DFT results

Formula & Symmetry & System & Functional & Remark & Result & experiment \\
\hline
rhombohedral CsYSeTe & R3m, rhombohedral & - & r2SCAN meta-GGA & - & volume 36.0 Å³ per atom & - \\
trigonal PbSi$_4$C$_4$Sn & P3m1, trigonal & - & GGA-PBEsol & - & density 5.662 g/cm³; mean distance to the nearest neighbour 2.020 Å; lattice constant a 3.159 Å; lattice constant c 16.50 Å; mean distance from the Pb site to its 3 nearest neighbours 3.117 Å & - \\
tetragonal MgCo$_2$P$_2$ & I4/mmm, tetragonal & - & r2SCAN meta-GGA & - & energy of formation -0.57 eV per atom & - \\
orthorhombic SrLaAgSSe$_2$ & Cmcm, orthorhombic & - & GGA-PBEsol & without LO-TO splitting & top optical phonon 246 cm⁻¹ & - \\
orthorhombic Y$_2$PdAg & Amm2, orthorhombic & - & r2SCAN meta-GGA & - & volume 23.4 Å³ per atom & - \\
Sc2CdO4 & R3m & - & GGA-PBEsol & - & volume 13.1 Å³ per atom & - \\
rhombohedral Hf$_2$Cr$_3$Mn & R$\bar{3}$m, rhombohedral & +3.6% uniaxial strain along [11-20] & LDA (VWN) & - & density of states within about 0.2 eV of the Fermi level 0.737 states/eV per atom & - \\
orthorhombic Ag$_2$PbTe$_3$ & Imm2, orthorhombic & - & SOGGA & - & calculated band gap 0.00 eV & - \\
Mg2Hg3S4Se & R3m & - & DFT-LDA & - & volume 24.5 Å³ per atom & - \\
ZnSc2SeS3 & Cm & on the lattice of ZnGa2SeS3 & HSE06 hybrid DFT & - & calculated band gap 2.77 eV & - \\
orthorhombic Ca$_3$Ag$_2$Cu & Cmmm, orthorhombic & - & r2SCAN meta-GGA & - & density of states within about 0.2 eV of the Fermi level 0.728 states/eV per atom; Drude plasma energy (mean over directions) 6.222 eV; resistivity times mean free path, ρλ (mean over directions) 9.490 10⁻¹⁶ Ω m² & - \\
monoclinic VCu$_4$ & C2/m, monoclinic & - & GGA-PBEsol & not the ground state & longitudinal speed of sound in a polycrystal 5.350 km/s; transverse speed of sound in a polycrystal 2.651 km/s; elastic Debye temperature 389.3 K & - \\
orthorhombic ScZr$_4$In & Cmmm, orthorhombic & - & AM05 & doubtful: it includes the strain energy of another functional's geometry & energy of formation -0.18 eV per atom & - \\
orthorhombic WSi$_2$ & Fddd, orthorhombic & - & HISS & - & volume 13.1 Å³ per atom & WSi2 (I4/mmm): volume = 13.48 Å³/atom (diffraction) \\
Ca3AuSn2 & P4/mmm & - & HSE06 hybrid DFT & - & density of states within about 0.2 eV of the Fermi level 0.388 states/eV per atom & - \\
SnIn4Te7 & P-3m1 & on the lattice of SnSb4Te7 & r2SCAN meta-GGA & - & density of states within about 0.4 eV of the Fermi level 0.301 states/eV per atom & - \\
monoclinic CdPb$_3$Sn$_2$S$_6$ & Pm, monoclinic & at 6 GPa & SOGGA & - & lowest optical phonon at the zone centre (negative if imaginary) 18.97 cm⁻¹ & - \\
rhombohedral InBNAs & R3m, rhombohedral & +3% shear strain between [1-100] and [0001] & PET-OMat-S (machine-learned potential) & - & energy relative to the unstrained cell 1.613 meV/atom; shear stress 1.175 GPa & - \\
trigonal Ru$_5$IrNi$_3$ & P31m, trigonal & - & TASK & - & density of states within about 0.2 eV of the Fermi level 1.311 states/eV per atom & - \\
tetragonal Pd$_2$Ni$_2$GeSi & P4mm, tetragonal & - & PET-OMat-S (machine-learned potential) & - & elastic constant C44 56.35 GPa; Poisson's ratio (Hill average) 0.356; longitudinal speed of sound in a polycrystal 5.206 km/s; transverse speed of sound in a polycrystal 2.460 km/s; elastic Debye temperature 347.5 K & - \\
hexagonal ZrNiAgAl & P$\bar{6}$m2, hexagonal & - & GGA-PBEsol & - & lowest optical phonon at the zone centre (negative if imaginary) 101.8 cm⁻¹; resistivity from phonons at 300 K (in the basal plane) 38.65 μΩ cm; resistivity from phonons at 300 K (along c) 103.0 μΩ cm; electron-phonon coupling constant λ 0.329; electrons' mean free path at 300 K 4.835 nm & - \\
triclinic MgBeGe$_2$AsP$_3$ & P1, triclinic & - & GGA-PBEsol & - & longitudinal speed of sound in a polycrystal 5.991 km/s; transverse speed of sound in a polycrystal 3.364 km/s; elastic Debye temperature 409.8 K & - \\
Zn3CdSeS2Te & Cm & - & PET-OMat-S (machine-learned potential) & - & bulk modulus 53 GPa & - \\
cubic ScRhCuZn & F$\bar{4}$3m, cubic & - & r2SCAN meta-GGA & - & density of states within about 0.2 eV of the Fermi level 0.549 states/eV per atom; mean Fermi velocity 5.326 10⁵ m/s; Drude plasma energy (mean over directions) 5.798 eV; resistivity times mean free path, ρλ (mean over directions) 8.786 10⁻¹⁶ Ω m² & - \\
tetragonal SrBaZnN$_2$ & I4mm, tetragonal & - & r2SCAN meta-GGA & - & calculated band gap 0.96 eV & - \\
monoclinic In$_3$GaP$_3$As & Pm, monoclinic & -0.75% biaxial strain in the (001) plane & HSE06 hybrid DFT & - & longest distance from In to its first shell of neighbours 2.633 Å; strain normal to the (001) plane 0.489 % & - \\
NaRbBi2O4 & C2 & - & r2SCAN meta-GGA & - & lowest optical phonon at the zone centre (negative if imaginary) 61.51 cm⁻¹; mean electronic relative permittivity 3.686; long-wavelength refractive index (mean over directions) 1.920 & - \\
tetragonal ordered Si$_{0.25}$Ge$_{0.75}$O$_2$ & P$\bar{4}$, tetragonal & -1.2% biaxial strain in the (001) plane & MACE-MPA-0 (machine-learned potential) & - & lowest optical phonon at the zone centre (negative if imaginary) 41.78 cm⁻¹ & - \\
cubic Cu$_3$Ti & Fm$\bar{3}$m, cubic & - & GGA-PBEsol & - & density of states within about 0.2 eV of the Fermi level 0.728 states/eV per atom; mean Fermi velocity 3.355 10⁵ m/s; shear modulus (Hill average) 45.11 GPa; Young's modulus (Hill average) 123.8 GPa; Drude plasma energy (mean over directions) 4.308 eV; resistivity times mean free path, ρλ (mean over directions) 10.13 10⁻¹⁶ Ω m² & - \\
SrO4Br2 & Ccce & on the lattice of SrO4Cl2 & HSE06+D3 & - & calculated smallest direct gap 3.462 eV & - \\
monoclinic Ca$_3$CoC$_4$ & C2/m, monoclinic & -0.5% biaxial strain in the (100) plane & HSE06 hybrid DFT & - & density of states within about 0.2 eV of the Fermi level 0.212 states/eV per atom & - \\
Al6P5As & P-4m2 & +1.6% uniaxial strain along [001], other dimensions held & r2SCAN meta-GGA & - & mean distance to the nearest neighbour 2.392 Å; shortest distance from As to its first shell of neighbours 2.444 Å; longest distance from As to its first shell of neighbours 2.444 Å & - \\